In experiments on BaTiO3 (P4mm), the volume is 12.81 Å³/atom (298 K, diffraction). Calculations on tetragonal BaTiO3 (P4mm) with PET-MAD-S 1.6+D3(BJ) (machine-learned potential) yield a volume of 12.8 Å³/atom.
Calculations on CsAg4Se3 (P4/mmm, No. 123) with LDA yield a density of states within about 0.4 eV of the Fermi level of 0.380 states/eV per atom.
With HSE06@PBE, we obtain for the (110) surface of Cs3BrI2 (P4/mmm) (6.3 Å film) an ionization energy of 5.79 eV.
Experiment gives KCl (Fm-3m) an ionisation energy of 8.72 eV (photoelectric threshold). With LDA, we obtain for the (001) surface of rock-salt KCl (Fm-3m) (9.4 Å film) an ionization energy of 6.43 eV.
With GGA-PBE, we obtain for a (100)-oriented Sr2ZrSnO6 surface (P4/mbm, No. 127) (11.6 Å thick) a surface energy of 1.01 J/m2.
With CHGNet 0.3.0 (machine-learned potential), we obtain for a (100)-oriented NiPt surface (C2/m, No. 12) (4.4 Å thick) a surface energy of 1.33 J/m2.
With SevenNet-l3i5 (machine-learned potential), we obtain for a (111)-oriented L12 NbCo3 surface (8.3 Å thick) a surface energy of 1.76 J/m2.
Calculations on a neutral missing N atom (next to 2 Si) in Zr3Si3N8 (R3, No. 146) (supercell of 28 atoms) with LDA yield a net spin moment of the cell of 1 μB and a largest spin moment on one atom of 0.176 μB.
With BLYP, we obtain for a (010)-oriented GeSc2SeTe3 surface (Imm2, No. 44) (8.8 Å thick) an ionization energy of 4.23 eV.
Calculations on PbGeSe2 (I4_1/amd, No. 141) with rev-vdW-DF2 yield a volume of 26.0 Å³/atom.
Calculations on the (110) surface of Th (Fm-3m) (10.5 Å film) with WC yield a density of states within about 0.2 eV of the Fermi level of 1.935 states/eV per atom.
Calculations on a (110)-oriented HfW surface (Pm-3m, No. 221) (7.0 Å thick) with GGA-PBEsol yield a theoretical band gap of 0.00 eV.